| Compound | Symmetry | Case | measured | Functional | Remark | Result |
|---|---|---|---|---|---|---|
| ZrLiSiAs(100) surface | P4/nmm | 3.6 Å thick layer | - | LDA | - | vacuum work function 4.6 eV |
| In2CS | P3m1 | - | - | PBEsol | - | lattice parameter a 3.783 Å; unit-cell parameter c 6.607 Å; ρ 5.550 g/cm3; average nearest-neighbor distance 2.266 Å; min. internuclear distance 2.147 Å |
| MoPt2-type VPt2 | - | - | formation enthalpy -111.6 kJ/mol (direct synthesis calorimetry at 1473 K) | PBEsol | - | E_form -0.6 eV per atom |
| PtCoO2 delafossite | - | Cu on the Co site, 25% Cu doping | - | PBE | doubtful | net μ_spin per cell 1.673 Bohr magnetons |
| Zr2Co2In | P4/mbm | - | a = 7.205, c = 3.316 Å (powder, X-ray diffraction) | PBEsol | - | lattice parameter a 7.094 Å; unit-cell parameter c 3.261 Å; ρ 8.400 g/cm3; average nearest-neighbor distance 2.630 Å; min. internuclear distance 2.551 Å |
| CSi3 | Pm | neutral O at an interstitial site, 24-atom supercell | - | PBEsol | - | DOS within ~0.4 eV of EF 0.167 states/eV per atom |
| rock-salt lead selenide(110) surface | Fm-3m | 17.5 Å thick layer | PbSe (Fm-3m): electron affinity 4.2 eV | PBEsol | - | EA 4.1 eV |
| Mo4S4SeTe3 | P3m1 | - | - | MS2 | - | DOS within ~0.4 eV of EF 0.076 states/eV per atom |
| Sb2Se2Te | - | neutral Sb vacancy (next to 6 Se) in a sheet, under -1.5% of biaxial strain in its plane, 35-atom cell | - | WC | doubtful | vacuum work function 5.6 eV |
| In2GaAlN4 | Pm | - | - | PBEsol | - | cell volume per atom 13 Å³/atom |
| Cd2Zn2Se3Te | Pmm2 | P substituting for Se (site 2 of 2), 1 in 12 | - | r²SCAN | doubtful: it includes the strain energy of another functional's geometry | energy of substitution 2.0 eV |
| PtZnSi2 | P-3m1 | - | - | PBEsol | - | cell volume per atom 16 Å³/atom |
| WMoS3Se | P3m1 | neutral W-on-S antisite (site 2 of 3), 24-atom cell | - | rev-vdW-DF2 | - | average displacement of first-nearest-neighbor atoms away from the defect site -0.081 Å; maximum change in position of a host atom 0.097 Å |
| CdTaVO6(010) surface | Cm | 5.5 Å thick layer | - | PBE | - | VBM depth below vacuum 7.3 eV |
| Ni2GeSi | P21 | - | - | LDA | - | E_form -0.3 eV per atom |
| MgTe3 | P-421m | - | - | r²SCAN | - | cell volume per atom 36 Å³/atom |